Q: What does PBE+D4 give for Ga7P4Sb3 [Cm] (Cm order with 48% unlike pairs) (remark: doubtful: it includes the strain energy of another functional's geometry)?
A: The total energy with respect to the Cm configuration with 52% unlike-atom pairs is -2.784 meV atom⁻¹.

Q: What does EAM (force field) give for Fe<sub>5</sub>Pt<sub>3</sub>Ni<sub>4</sub> [Pm, monoclinic]?
A: The incompressibility is 181 GPa.

Task: estimate the DFT-LDA result for Mg3Y2As4 [P-43m] (-0.75% biaxial strain in the (001) plane).
Answer: atomic volume 28 A^3/atom

Q: What does vdW-DF-C09 give for ZnCu<sub>2</sub>SnO<sub>4</sub> [P4mm, tetragonal]?
A: The theoretical band gap is 0.0 eV.

Q: What does DFT (PBEsol) give for TiTaC<sub>2</sub> [P-6m2, hexagonal]?
A: The ρ is 8.479 g/cm³, the nearest-neighbor distance averaged over all atoms is 2.099 angstrom, the unit-cell edge length a is 3.635 angstrom, the c-axis length is 4.327 angstrom and the avg. NN distance at the Ta site (4 neighbors) is 2.115 angstrom.

Q: What does MACE-MPA-0 (machine-learned potential) give for Zn<sub>2</sub>STe [R3m, rhombohedral] (uniaxially strained by +0.75% along [0001]) (remark: without LO-TO splitting)?
A: The highest optical phonon frequency at Γ is 256 cm⁻¹.

Task: estimate the TPSS result for HfGeSi4N8 [R3m].
Answer: theoretical band gap 1.6 eV

Task: estimate the DFT (PBE) result for Pb<sub>3</sub>ZrTi<sub>2</sub>O<sub>9</sub> [P4/mmm, tetragonal] (remark: doubtful: it includes the strain energy of another functional's geometry).
Answer: E<sub>f</sub> -2.3 eV per atom

As measured, PdSn4 (Ccce) has a volume of 23.55 Å³/atom (diffraction).
Task: estimate the PET-OMat-S (machine-learned potential) result for PdSn<sub>4</sub> [Ccce, orthorhombic].
Answer: atomic volume 25 A^3/atom

Task: estimate the DFT (PBEsol) result for GeSi<sub>2</sub>O<sub>6</sub> [C2, monoclinic] (under biaxial strain of +1% in the (001) plane).
Answer: distance from O to its farthest first-shell neighbor 1.743 angstrom and (001) out-of-plane strain -0.330 %

Task: estimate the DFT (PBEsol) result for MoPtNi [Imm2] (-1% uniaxial strain along [001]).
Answer: atomic volume 13 A^3/atom

In experiments on SbF3 (Ama2), the optical gap is 4.3 eV (UV-vis-NIR absorption edge).
Task: estimate the GW (G0W0@PBE) result for Swarts reagent (SbF<sub>3</sub>) [Fm-3m, cubic].
Answer: theoretical band gap 4.8 eV

Q: What does DFT (PBEsol) give for a 2D form of InSbTe<sub>3</sub> (ε<sub>biax</sub> = +2% in plane)?
A: The theoretical minimum vertical band gap is 1.002 eV.

Task: estimate the WC result for a 2D form of CaH<sub>4</sub>ZnO<sub>4</sub>.
Answer: CBM depth below vacuum 1.4 eV

Q: What does PET-OMAD-S (machine-learned potential) give for LiLaZn4Ge4 [P4mm] (-3% uniaxial strain along [110])?
A: The atomic volume is 18 A^3/atom.

Task: estimate the rev-vdW-DF2 result for CuFeOTe [P4/nmm, tetragonal] (under biaxial strain of +2.4% in the (001) plane).
Answer: (001) out-of-plane strain -1.406 %

Q: What does optB88-vdW give for Pt<sub>4</sub>S<sub>3</sub>Se<sub>5</sub> [P3m1, trigonal]?
A: The E<sub>f</sub> is -0.4 eV per atom.

Task: estimate the DFT (PBEsol) result for BaZrO2Se [P4/mmm].
Answer: unit-cell edge length a 4.266 angstrom, c-axis length 5.298 angstrom, ρ 5.847 g/cm³ and nearest-neighbor distance averaged over all atoms 2.413 angstrom

Q: What does HSE06@PBE give for In2GaAlN4 [I-4] (+1.5% shear strain between [100] and [001])?
A: The theoretical band gap is 2.0 eV.

Q: What does PBE+D3(BJ) give for AlB3N4 [Imm2]?
A: The atomic volume is 10 A^3/atom.

Task: estimate the DFT (PBE) result for SnGe<sub>9</sub>Si<sub>6</sub> [P3m1, trigonal].
Answer: E<sub>f</sub> 0.1 eV per atom

Task: estimate the r²SCAN+rVV10 result for WRu<sub>3</sub> [Pm-3m, cubic] (lattice fixed to that of NbRu<sub>3</sub>).
Answer: N(E) within ~0.2 eV of E<sub>F</sub> 0.876 states/eV per atom, mean carrier speed at the Fermi energy 4.967 10⁵ m/s, Hill-averaged shear modulus G<sub>H</sub> 171.5 GPa, E<sub>Hill</sub> 432.4 GPa, C11 449.6 GPa and C12 226.1 GPa

Q: What does SCAN give for RuFe<sub>2</sub>Ni [P4/mmm, tetragonal] (lattice fixed to that of RuFe<sub>2</sub>Pt)?
A: The magnetization M is 2.0 μB/atom.

Q: What does GFN1-xTB (tight binding) give for In<sub>2</sub>GaAlP<sub>4</sub> [P-4m2, tetragonal]?
A: The Hill-averaged shear modulus G<sub>H</sub> is 30.37 GPa, the E<sub>Hill</sub> is 79.87 GPa, the C11 is 120.0 GPa, the C12 is 39.56 GPa, the C13 is 57.78 GPa and the C33 is 96.86 GPa.